With LDA, we obtain for HfPdAuGa (F-43m, No. 216) (remark: doubtful: it includes the strain energy of another functional's geometry) a formation energy of -0.59 eV per atom.

Calculations on ScAg5 (P4/mmm, No. 123) with r2SCAN yield a formation energy of -0.10 eV per atom.

Calculations on MoCo3 (Pm-3m, No. 221) with PBEsol yield a formation energy of -0.05 eV per atom. As measured, MoCo3 (P63/mmc) has a formation enthalpy of -21.2 kJ/mol (298 K, solid-electrolyte emf data).

Calculations on CuAgCdGeS3Se (P1, No. 1) with SCAN (remark: doubtful: it includes the strain energy of another functional's geometry) yield a formation energy of -0.44 eV per atom.

With HSE06, we obtain for RbCsS (P4/nmm) a formation energy of -0.97 eV per atom.

With PBEsol, we obtain for Lu3Zr (Pm-3m, No. 221) a formation energy of 0.07 eV per atom.

With mBEEF, we obtain for NaMgTeI (P3m1, No. 156) a formation energy of -1.22 eV per atom.

Calculations on Sr2CuZn (R3m) with r2SCAN yield a formation energy of -0.15 eV per atom.